First-principles data

compound, space group, system, functional, remark, result, lab value
RbNiBr3, P63/mmc, "(10-10) surface, 12.5 Å film", SevenNet-l3i5 (machine-learned potential), not the ground state, surface energy σ 0.06 J/m^2, -
Au5Cu4Ga2, C2/m, "(100) slab, 12.8 Å film", r²SCAN, doubtful: it includes the strain energy of another functional's geometry, surface energy σ 1.12 J/m^2, -
NaPoSe2, I41/amd, "(101) surface, 5.3 Å film", DFT-LDA, doubtful: it includes the strain energy of another functional's geometry, surface energy σ 0.44 J/m^2, -
chalcopyrite silver aluminium telluride, -, -, r2SCANh, -, computed width of the largest electronic gap close to E_F 2.248 eV; computed energy gap between occupied and unoccupied states 2.248 eV, band gap = 2.3 eV
Mg2Zn3SSe4, Cm, "(010) surface, 6.0 Å film", r²SCAN, -, CBM depth below vacuum 3.23 eV, -
Hg2ZnTe3, I-4m2, "(100) slab, 6.7 Å film", r²SCAN, -, surface energy σ 0.22 J/m^2, -
Ag3In5Sn, Cm, -, r2SCAN+SOC, -, DOS near E_F (about ±0.4 eV) 0.378 states/eV per atom, -
WPd3, I4/mmm, "(100) slab, 7.7 Å film", EAM (force field), -, surface energy σ 1.74 J/m^2, -
YNi2Al2, I4/mmm, "(100) slab, 5.9 Å film", DFT-LDA, doubtful: it includes the strain energy of another functional's geometry, surface energy σ 1.81 J/m^2, -
W2RuPt, I4/mmm, "neutral platinum monovacancy, 32-atom cell", AM05, -, DOS near E_F (about ±0.4 eV) 0.599 states/eV per atom, -
Sc3AgAl3Ge2, P31m, "neutral aluminum antisite on the scandium site, 27-atom cell", MN12-SX, -, DOS near E_F (about ±0.4 eV) 0.367 states/eV per atom, -
AgCu9, P4/m, -, SevenNet-l3i5 (machine-learned potential), without LO-TO splitting, highest Γ-point phonon frequency 250 cm⁻¹, -
YTi2Rh2, I4/mmm, "neutral titanium antisite on the rhodium site, 25-atom cell, from the pure elements", HSE, doubtful: it includes the strain energy of another functional's geometry, E_form 3.13 eV, -
beryllium telluride, F-43m, "iridium-for-beryllium substitution, 1 in 27", HSE, -, net μ_spin per cell 3 μB; largest atomic spin magnetic moment 1.434 μB, -
Fe4Co3, I4/mmm, "(100) slab, 4.2 Å film", GGA-PBEsol, -, vacuum work function 4.03 eV, -
SrNiCuSi, P-6m2, "neutral oxygen interstitial, 32-atom cell, from the pure elements", DFT-LDA, doubtful: it includes the strain energy of another functional's geometry, E_form -4.68 eV, -